We ran PET-OMat-S (machine-learned potential) on rhombohedral LaAlO3 and found that its isotropic shear modulus μ (Hill approximation) is 115.2 GPa, its isotropic Young's modulus in the Voigt–Reuss–Hill (VRH) scheme is 284.9 GPa, its elastic stiffness constant C11 is 343.1 GPa, its elastic stiffness constant C12 is 108.2 GPa, its elastic stiffness constant C13 is 87.42 GPa and its elastic stiffness constant C33 is 373.3 GPa. When it is measured, the C11 is 337 GPa (Brillouin scattering and ultrasound), the C12 is 151 GPa (Brillouin scattering and ultrasound), the C13 is 93 GPa (Brillouin scattering and ultrasound) and the C33 is 411 GPa (Brillouin scattering and ultrasound).

We ran PBE on SiO2 [C2/c, No. 15] (+1.5% uniaxial strain along [001]) (remark: doubtful) and found that its hole eff. mass (directional harmonic avg.) is 2.071 m_e.

We ran HSEsol on tetragonal rutile VO2 and found that its calculated electronic band gap is 0.00 eV. In the lab, VO2 (monoclinic M) shows a band gap of 0.7 eV (approximate, insulating low-temperature phase).

We ran PBEsol on Hf2ZrNiSi4 [Pm, No. 6] (+2% uniaxial strain along [010], other dimensions held) and found that its density of states within about 0.2 eV of the Fermi energy is 0.494 states/eV per atom, its strain-induced change in total energy is 4.662 meV atom⁻¹ and its σ (uniaxial, tension positive) is 4.689 GPa.

When BaSrTi2O6 [Pmm2, No. 25] (at 3 GPa) is calculated with rigid-ion Morse (force field) (remark: doubtful), the volume is 12.2 Å^3/atom.

When NbSi3C2Ge2 [Cm] is calculated with PBE, the volume is 14.7 Å^3/atom.

When Nb2Se5 [I4/mmm, No. 139] is calculated with SevenNet-l3i5 (machine-learned potential), the lowest q = 0 optical phonon frequency ν_opt (minus sign if imaginary) is -61.06 cm⁻¹.

When rock-salt VC [Fm-3m, No. 225] (-2% biaxial strain in the (001) plane) is calculated with PBEsol, the volume is 8.4 Å^3/atom. Experiment gives unstrained VC (Fm-3m) a volume of 9.14 Å³/atom (diffraction).

We ran SevenNet-l3i5 (machine-learned potential) on fluorite-type NiSi2 and found that its volume is 13.4 Å^3/atom. Measurements on NiSi2 (Fm-3m) find a volume of 13.17 Å³/atom (diffraction).

When a 2D slab of HgZnBr4 (on the lattice of CdZnBr4) is calculated with HSEsol, the conduction band minimum below the vacuum level is 4.45 eV.

When Hf3Nb3Al2C4 [P3m1] is calculated with PBEsol, the volume is 14.1 Å^3/atom.

When Pb6S5Se [C2/m, No. 12] (+3% biaxial strain in the (001) plane) is calculated with r2SCAN, the distance from lead to the furthest atom in its first coordination sphere is 3.147 Å and the strain perpendicular to the (001) plane is -2.554 %.

When KLaHf2O6 [P4/mmm, No. 123] is calculated with MACE-MPA-0+D3(BJ) (machine-learned potential), the isotropic shear modulus μ (Hill approximation) is 92.15 GPa, the isotropic Young's modulus in the Voigt–Reuss–Hill (VRH) scheme is 235.8 GPa, the elastic stiffness constant C11 is 325.5 GPa, the elastic stiffness constant C12 is 84.75 GPa, the elastic stiffness constant C13 is 107.8 GPa and the elastic stiffness constant C33 is 356.3 GPa.

We ran HSE06@PBE on a 2D slab of PbO (on the lattice of SnO) and found that its ionization potential is 5.92 eV.

We ran GFN1-xTB (tight binding) on GeSi4C4Sn [P3m1, No. 156] (+0.8% biaxial strain in the (11-20) plane) and found that its volume is 13.6 Å^3/atom.

When MgLa2O4 [I4/mmm, No. 139] (+1.6% biaxial strain in the (001) plane) is calculated with PBE, the strain-induced change in total energy is 5.033 meV atom⁻¹ and the average of the two in-plane principal stresses (tension taken as positive) is 3.575 GPa.

When Fe4WTeO12 [Cmmm, No. 65] (on the lattice of Fe4TeSeO12) is calculated with HSEsol, the maximum spin magnetic moment on a single atom is 0.875 Bohr magnetons.

We ran revTPSS on La2RuAlO6 [I4/m, No. 87] and found that its density of states within about 0.2 eV of the Fermi energy is 0.408 states/eV per atom, its spin polarization near E_F is -93.28 % and its maximum spin magnetic moment on a single atom is 0.726 Bohr magnetons.

We ran PET-OMat-S (machine-learned potential) on Mn2STe [R-3m, No. 166] (remark: not the ground state) and found that its bulk modulus B is 51 GPa.

We ran PBE on TiWGe [P-62m, No. 189] and found that its density of states within about 0.2 eV of the Fermi energy is 0.880 states/eV per atom.

We ran PBE on Ta2VSi6 [C222, No. 21] (+3% biaxial strain in the (001) plane) and found that its volume is 14.9 Å^3/atom.

When ThSn2O6 [P-31m, No. 162] is calculated with SevenNet-0 (machine-learned potential), the bulk modulus B is 150 GPa.

When L10 ZnPd [P4/mmm, No. 123] is calculated with PBE (remark: doubtful), the mass density is 9.859 g cm⁻³.

We ran PBEsol on Ti2Si3C5 [P3m1] (+0.5% uniaxial strain along [0001]) and found that its volume is 11.3 Å^3/atom.